At the PBEsol level, a Ba₂MnB₂O₆(010) slab (C2/m, #12) (8.0 Å film) (remark: not the ground state) shows a largest atomic spin magnetic moment of 4.230 Bohr magnetons.
At the mBJ level, NiTeO₄ (P1̄, #2) shows a largest atomic spin magnetic moment of 1.798 Bohr magnetons.
At the MVS level, rhombohedral CrI₃ shows a largest atomic spin magnetic moment of 3.343 Bohr magnetons. Experimentally, it has an ordered moment of 3 μB (for Cr, 4 K, neutron powder diffraction).
According to PBEsol, filled skutterudite PrFe₄As₁₂ has a largest atomic spin magnetic moment of 1.898 Bohr magnetons. Measurements on it find an ordered moment of 1.59 μB (filled skutterudite, for Pr, 2 K, in 0.5 T along [001]).
According to HSE06+D3(BJ), a two-dimensional (2D) nanosheet of HfZrVS₆ (Cm, #8) (1 layer) has a largest atomic spin magnetic moment of 1.071 Bohr magnetons.
According to HSE06, a VO₂(110) slab (Cmcm, #63) (9.3 Å film) has a largest atomic spin magnetic moment of 1.240 Bohr magnetons.
According to HSE06, a two-dimensional (2D) nanosheet of MnGeCl₄ (C2/m, #12) (2 layers) has a largest atomic spin magnetic moment of 4.613 Bohr magnetons.
At the vdW-DF2 level, Cu₃Nb₂O₈ (P1̄, #2) (remark: not the ground state) shows a largest atomic spin magnetic moment of 0.596 Bohr magnetons. In the lab, it shows an ordered moment of 0.89 μB (triclinic, polar helicoidal magnetic phase, powder, for Cu, 1.6 K).
According to r²SCAN, the (11-20) surface of MgInVCl6 (P312) (6.3 Å film) (remark: doubtful: the result may have an error that comes from the set-up or the analysis) has a largest atomic spin magnetic moment of 1.767 Bohr magnetons.
At the HSE06 level, Co at the Fe position in K₃NaFe₂O₈ (P3̄m1, #164) (1 in 6) shows a largest atomic spin magnetic moment of 1.491 Bohr magnetons.
According to r²SCAN, an YCrO₃(001) slab (Pnma, #62) (10.4 Å film) (remark: not the ground state) has a largest atomic spin magnetic moment of 2.822 Bohr magnetons.
At the HSEsol level, a Fr₂MoOCl₅(100) slab (I4mm, #107) (14.5 Å film) shows a largest atomic spin magnetic moment of 0.479 Bohr magnetons.
At the r²SCAN level, a neutral Cd-on-Te antisite (site 2 of 7) in Cd6HgTe7 (R3m) (42-atom cell) shows a largest atomic spin magnetic moment of 0.000 Bohr magnetons.
According to AM05+U, a neutral Mn monovacancy (site 2 of 2) in LiMnPO₅ (P1̄, #2) (32-atom cell) (remark: doubtful) has a largest atomic spin magnetic moment of 2.872 Bohr magnetons.
According to PBEsol, a RbGeVCl₆(112̄0) slab (P312, #149) (9.8 Å film) has a largest atomic spin magnetic moment of 1.960 Bohr magnetons.
At the revTPSS level, MnBeTe₂ (Cm, #8) (remark: not the ground state) shows a largest atomic spin magnetic moment of 4.311 Bohr magnetons.
At the PBE0 level, Pb at the Ag position in AgFeS₂ (I4̄2d, #122) (1 in 16) shows a largest atomic spin magnetic moment of 3.738 Bohr magnetons.
At the PBEsol level, Re at the Ga position in InGaZnO₄ (R3m, #160) (1 in 4) (remark: doubtful: differences from other cells or methods may come from unequal k-meshes, smearings or other settings) shows a largest atomic spin magnetic moment of 1.834 Bohr magnetons.
According to HSE06, a two-dimensional (2D) nanosheet of MnS₂ (R3̄m, #166) (2 layers) has a largest atomic spin magnetic moment of 3.340 Bohr magnetons.
According to WC, SrB₂MnO₆ (R3̄, #148) has a largest atomic spin magnetic moment of 2.741 Bohr magnetons.
According to HSE06, CuNi₂GeO₆ (R3, #146) (remark: doubtful) has a largest atomic spin magnetic moment of 1.711 Bohr magnetons.
At the HSE06 level, Cs₂NiCl₅ (I4mm, #107) shows a largest atomic spin magnetic moment of 0.969 Bohr magnetons and a reciprocal of the direction-averaged inverse hole effective mass of 1.757 m₀.
According to HISS, a hexagonal CsVCl₃(112̄0) slab (10.8 Å film) (remark: not the ground state) has a largest atomic spin magnetic moment of 2.666 Bohr magnetons.
According to r2SCAN+rVV10, Cs₂MnF₂Cl₄ (I4/mmm, #139) has a largest atomic spin magnetic moment of 2.675 Bohr magnetons.
According to r2SCAN+rVV10, O at the F position (next to 1 V) in Cs₂VF₄ (I4/mmm, #139) (1 in 20) (remark: not the ground state; doubtful: the run may have ended in a false, metastable or unconverged electronic or spin state) has a largest atomic spin magnetic moment of 2.394 Bohr magnetons.
At the PBEsol level, RbK₂Mn₂F₇ (I4/mmm, #139) (remark: not the ground state) shows a largest atomic spin magnetic moment of 4.308 Bohr magnetons.
At the r2SCAN+rVV10 level, a two-dimensional (2D) nanosheet of MnTe₂S₆ (C2/m, #12) (1 layer) shows a largest atomic spin magnetic moment of 3.028 Bohr magnetons.
At the GAM level, Cs4NiAs2 (R-3m) shows a largest atomic spin magnetic moment of 0.837 Bohr magnetons.
According to r²SCAN, a Fe₂CoNi₃(100) slab (Cmmm, #65) (5.2 Å film) has a largest atomic spin magnetic moment of 3.271 Bohr magnetons.
At the PBEsol level, a CaBe2Ge2-type ThCo₂P₂(100) slab (4.0 Å film) shows a largest atomic spin magnetic moment of 0.000 Bohr magnetons.
At the SOGGA level, fergusonite GdTaO₄ (C2/c, #15) shows a largest atomic spin magnetic moment of 6.787 Bohr magnetons.
According to TASK, NiSO₄ (Cmcm, #63) (remark: not the ground state) has a largest atomic spin magnetic moment of 1.765 Bohr magnetons. When it is measured, the ordered moment is 2.1 μB (orthorhombic, for Ni, 4.2 K).